Computed values

hexagonal Sr3ReH7 in P63/mmc, no. 194, +1.5% strain applied along the [0001] axis; DFT-PBEsol; a: 5.409 Å; lattice parameter c: 13.09 Å; crystallographic density Dx: 4.567 g/cm³; mean nearest-neighbour (NN) spacing: 2.044 Å; smallest first-neighbour distance of hydrogen: 1.794 Å; maximum first-shell H–neighbour separation r_max: 2.438 Å
tetragonal TaMoCuAl5 in P4/mmm, no. 123; SevenNet-0 (machine-learned potential); elastic stiffness coefficient c11: 150.7 GPa; elastic stiffness coefficient c12: 154.2 GPa; elastic stiffness coefficient c13: 117.9 GPa; elastic stiffness coefficient c33: 239.4 GPa; elastic stiffness coefficient c44: 39.81 GPa
orthorhombic MgZn2O3 in Imm2, no. 44, sheared by +1.8% between the [001] and [100] axes; PET-OMAD-S (machine-learned potential); strain-induced change in total energy: 0.723 meV atom⁻¹; tangential stress: 1.115 GPa
tetragonal CuSn3O4 in P4mm, no. 99; r2SCAN+D3(BJ); a: 3.803 Å; lattice parameter c: 9.030 Å; crystallographic density Dx: 6.150 g/cm³; mean nearest-neighbour (NN) spacing: 2.114 Å; smallest first-neighbour distance of tin: 2.209 Å; maximum first-shell Sn–neighbour separation r_max: 2.231 Å
trigonal CsTlI2 in P-3m1, no. 164; DFT-PBEsol; bulk modulus: 13 GPa
Li2FeO3 in C2/m, -1% biaxial strain in the (001) plane; DFT-PBEsol (remark: doubtful: the average over energy may be far from the value at the Fermi level itself, and can even change the other way); spin polarisation near the Fermi level: -99.64 %
orthorhombic PbGe2WO8 in Cmm2, no. 35; DFT-PBEsol; mean density of states in a window of roughly ±0.4 eV centred on EF: 0.220 states/eV per atom
tetragonal Rb2CaH4 in I4/mmm, no. 139, ε_biax = -3% in the (110) plane; DFT-r2SCAN (remark: without LO-TO splitting); highest-frequency Γ mode without LO–TO splitting: 1209 cm^-1
trigonal CdMgSSe in P3m1, no. 156, ε_biax = +0.5% in the (11-20) plane; MACE-MPA-0 (machine-learned potential); volume: 26.8 A^3/atom
monoclinic CrTiCN in Cm, no. 8, ε_biax = +1.5% in the (001) plane; DFT-PBEsol; volume: 9.2 A^3/atom
Sc2AlN3 in P-3m1, at 3 GPa; SevenNet-l3i5 (machine-learned potential); volume: 10.3 A^3/atom
trigonal WMoN2 in P-3m1, no. 164, +3% strain applied along the [0001] axis; PW91; mean density of states in a window of roughly ±0.2 eV centred on EF: 0.490 states/eV per atom; mean Fermi velocity ⟨vF⟩: 6.893 10⁵ m/s
Sn3Si2Ge5 in R3m, +0.8% uniaxial strain along [0001]; MACE-MPA-0 (machine-learned potential); volume: 26.0 A^3/atom
tetragonal HfSi4C5 in I-4, no. 82, using the GeSi4C5 cell parameters; DFT-PBEsol; mean nearest-neighbour (NN) spacing: 1.880 Å; mean distance d_avg of the 4 nearest atoms from the Hf site: 2.105 Å
Ti2Ni3C4 in P63/mmc; DFT-PBE; magnetization M: 0.00 μB/atom
monoclinic K2CoI4 in P21/m, no. 11, ε_biax = +0.8% in the (001) plane; optB88-vdW; magnetization M: 0.43 μB/atom
trigonal NbWCN in P3m1, no. 156, ε_biax = +2.25% in the (0001) plane; DFT-PBE; a: 3.008 Å; lattice parameter c: 5.718 Å; crystallographic density Dx: 11.22 g/cm³; mean nearest-neighbour (NN) spacing: 2.226 Å; smallest first-neighbour distance of niobium: 2.290 Å; maximum first-shell Nb–neighbour separation r_max: 2.293 Å
tetragonal GeO2, (001) biaxial strain, ε∥ = +2.25%, ε⊥ = 0; DFT-PBE (remark: without LO-TO splitting); highest-frequency Γ mode without LO–TO splitting: 738 cm^-1; vs experiment: unstrained GeO2 (rutile-type, P42/mnm): highest zone-centre phonon = 873 cm⁻¹ (300 K, micro-Raman spectroscopy)
rhombohedral Cd2SeTe in R3m, no. 160, ε_biax = -2.4% in the (0001) plane; HSEsol; theoretical minimum direct band gap: 0.788 eV
rhombohedral HgZnSTe in R3m, no. 160; PET-OMat-S (machine-learned potential); lowest ω_opt(Γ) (< 0 if imaginary): 33.42 cm^-1
tetragonal Rb2Sn2O5 in P4/mmm, no. 123, +1.2% strain applied along the [100] axis; DFT-PBE; theoretical VBM–CBM gap: 0.00 eV
orthorhombic CoAgSi2 in Pmn21, no. 31, at p = 3 GPa; DFT-PBEsol; volume: 13.5 A^3/atom
orthorhombic Hf2TiMoSi4 in Pmmm, no. 47, at p = 9 GPa; DFT-PBE (remark: doubtful); mean density of states in a window of roughly ±0.2 eV centred on EF: 0.562 states/eV per atom
Zr2AlC MAX phase, ε_biax = -3% in the (0001) plane; DFT-PBEsol; volume: 16.3 A^3/atom
ZrSnTe in P4/nmm; DFT (LDA); elastic stiffness coefficient c33: 193.5 GPa; elastic stiffness coefficient c44: 64.26 GPa; Poisson's ratio (Hill): 0.228; longitudinal sound velocity vl (polycrystalline): 4.779 km/s; polycrystalline transverse sound velocity: 2.835 km/s; θD from the mean sound velocity: 327.8 K
cubic Mn7CdO12 in Im-3, no. 204; PBE+U; magnetization M: 1.35 μB/atom
cubic perovskite NaNbO3; PBE+D3(BJ)-ATM; GH: 105.7 GPa; Hill Young's modulus EH: 267.0 GPa; relative energy vs. the R-3 polymorph: 29.47 meV atom⁻¹; Poisson's ratio (Hill): 0.263; longitudinal sound velocity vl (polycrystalline): 8.656 km/s
trigonal MoSiC2 in P3m1, no. 156, ε_biax = -1.5% in the (0001) plane; PET-OMat-S (machine-learned potential); strain-induced change in total energy: 6.268 meV atom⁻¹; avg. in-plane stress (+ = tension): -5.845 GPa
TiTa in Cmmm, +1% biaxial strain in the (001) plane; DFT-PBEsol (remark: without LO-TO splitting); highest-frequency Γ mode without LO–TO splitting: 176 cm^-1
VMoN2 in P63/mmc; DFT-PBEsol; mean density of states in a window of roughly ±0.2 eV centred on EF: 0.311 states/eV per atom
tetragonal SrTiO3 in I4/mcm, no. 140, under uniaxial strain of +2% in the [001] direction, other dimensions fixed; rigid-ion Morse (force field) (remark: doubtful); lowest ω_opt(Γ) (< 0 if imaginary): 111.1 cm^-1
CsCl-type RbI in Pm-3m; DFT (LDA); total (electronic + ionic) dielectric constant: 7.1; vs experiment: RbI (NaCl type, Fm-3m): static permittivity = 4.81